{"formula": "HfRu2Ge (hafnium ruthenium germanide)", "sg": "P4/mmm, #123", "xc": "HSE06", "calculated VBM–CBM gap [eV]": 0.00}
{"formula": "FeO", "sg": "Cmc21", "case": "on the lattice of CoO", "xc": "HSE06", "remark": "doubtful", "calculated VBM–CBM gap [eV]": 1.09}
{"formula": "Tl2LiYI6 (thallium lithium yttrium iodide)", "sg": "Fm-3m, #225", "xc": "HSE06", "calculated VBM–CBM gap [eV]": 3.38}
{"formula": "Ca3 S2 Te1", "sg": "P-3m1, #164", "case": "biaxial ε∥ = -2.25%, (0001) plane", "xc": "TASK", "calculated VBM–CBM gap [eV]": 2.10}
{"formula": "Fe5Ge (iron germanide)", "sg": "P-3m1, #164", "xc": "PBEsol+DMFT", "calculated VBM–CBM gap [eV]": 0.00}
{"formula": "TaZrCrRu intermetallic", "sg": "P4mm, #99", "xc": "r2SCAN+SOC", "calculated VBM–CBM gap [eV]": 0.00}
{"formula": "ordered Ga0.75Al0.25P0.75Sb0.25", "sg": "Amm2, #38", "xc": "HSE06", "calculated VBM–CBM gap [eV]": 1.06}
{"formula": "Zr5W intermetallic", "sg": "C2/m, #12", "xc": "BEEF-vdW", "calculated VBM–CBM gap [eV]": 0.00}
{"formula": "CaHf2Pt3 intermetallic", "sg": "P4/mmm, #123", "xc": "GGA-PBEsol", "calculated VBM–CBM gap [eV]": 0.00}
{"formula": "As1 Ca2 H1", "sg": "P-3m1, #164", "xc": "B3PW91", "calculated VBM–CBM gap [eV]": 1.72}
{"formula": "TaNb2Co6Cu3 intermetallic", "sg": "Immm, #71", "xc": "HSE06", "calculated VBM–CBM gap [eV]": 0.00}
{"formula": "Mg2ZnO3", "sg": "I4/mmm", "case": "+2.4% uniaxial strain along [110]", "xc": "PBEsol+D3(BJ)", "calculated VBM–CBM gap [eV]": 2.38}
{"formula": "gamma TiAl", "xc": "HSEsol", "calculated VBM–CBM gap [eV]": 0.00, "experiment": "TiAl (phase not stated): band gap 0 eV (metallic, no gap)"}
{"formula": "BaPt4Mg intermetallic", "sg": "F-43m, #216", "xc": "HSE06", "calculated VBM–CBM gap [eV]": 0.00}
{"formula": "Ti2Tl", "sg": "I4/mmm", "xc": "rSCAN", "calculated VBM–CBM gap [eV]": 0.00}
{"formula": "Hf1 O8 P2 Sr1", "sg": "C2/m, #12", "xc": "HISS", "calculated VBM–CBM gap [eV]": 7.57}
{"formula": "C1 Cl1 F3", "sg": "Cmc21, #36", "xc": "DD-r2SCANH", "calculated VBM–CBM gap [eV]": 12.33}
{"formula": "CoNi3 intermetallic", "sg": "R-3m, #166", "case": "biaxial ε∥ = +2.4%, (0001) plane", "xc": "r2SCAN+rVV10", "calculated VBM–CBM gap [eV]": 0.00}
{"formula": "ordered AlAs0.5Sb0.5", "sg": "P3m1, #156", "case": "pressurized to 1 GPa", "xc": "LDA", "calculated VBM–CBM gap [eV]": 0.28}
{"formula": "ordered YInSe0.5S2.5", "sg": "Cm, #8", "xc": "rVV10", "calculated VBM–CBM gap [eV]": 0.53}
{"formula": "Ti6Nb2VZn3 intermetallic", "sg": "Cmmm, #65", "case": "biaxial ε∥ = -2.4%, (001) plane", "xc": "HISS", "calculated VBM–CBM gap [eV]": 0.00}
{"formula": "Bi1 Cs2 F5 O1", "sg": "I4mm, #107", "case": "cell parameters taken from Cs2SbOF5", "xc": "GW (G0W0@HSE06)", "calculated VBM–CBM gap [eV]": 5.68}
{"formula": "As7 P5 Ru3", "sg": "P1, #1", "xc": "HSE06", "calculated VBM–CBM gap [eV]": 1.48}
{"formula": "Cs2AgBiBr6 double perovskite", "xc": "M11", "calculated VBM–CBM gap [eV]": 6.82, "experiment": "band gap 1.95 eV (double perovskite, diffuse reflectance)"}
{"formula": "Mg5Zn2O7 (magnesium zinc oxide)", "sg": "I4/mmm, #139", "xc": "HSE06", "calculated VBM–CBM gap [eV]": 4.40}
{"formula": "Hf1 Pt2 S1 Se5", "sg": "P3m1, #156", "xc": "LDA", "remark": "doubtful: the gap is so narrow that the bands may be crossed or inverted", "calculated VBM–CBM gap [eV]": 0.08}
{"formula": "W2Al", "sg": "I4/mcm", "xc": "HSE12s", "calculated VBM–CBM gap [eV]": 0.00}
{"formula": "Sr2TiPtO6 (strontium titanium platinum oxide)", "sg": "I4/m, #87", "xc": "r2SCAN0", "calculated VBM–CBM gap [eV]": 3.72}
{"formula": "Pb1 Se3 Te1 Zn3", "sg": "Pmm2, #25", "xc": "r²SCAN", "calculated VBM–CBM gap [eV]": 1.08}
{"formula": "C3 S2", "sg": "Cmce, #64", "case": "pressurized to 2 GPa", "xc": "LDA", "calculated VBM–CBM gap [eV]": 0.79}
{"formula": "MgSn2O3 (magnesium tin oxide)", "sg": "Pmm2, #25", "case": "cell parameters taken from MgZn2O3", "xc": "WC", "calculated VBM–CBM gap [eV]": 0.00}
{"formula": "LiO (lithium oxide)", "sg": "P-62m, #189", "case": "pressurized to 6 GPa", "xc": "M11", "calculated VBM–CBM gap [eV]": 10.00, "experiment": "LiO (P63/mmc) at ambient pressure: optical gap 3.0 eV (powder, 295 K, UV/Vis diffuse reflectance)"}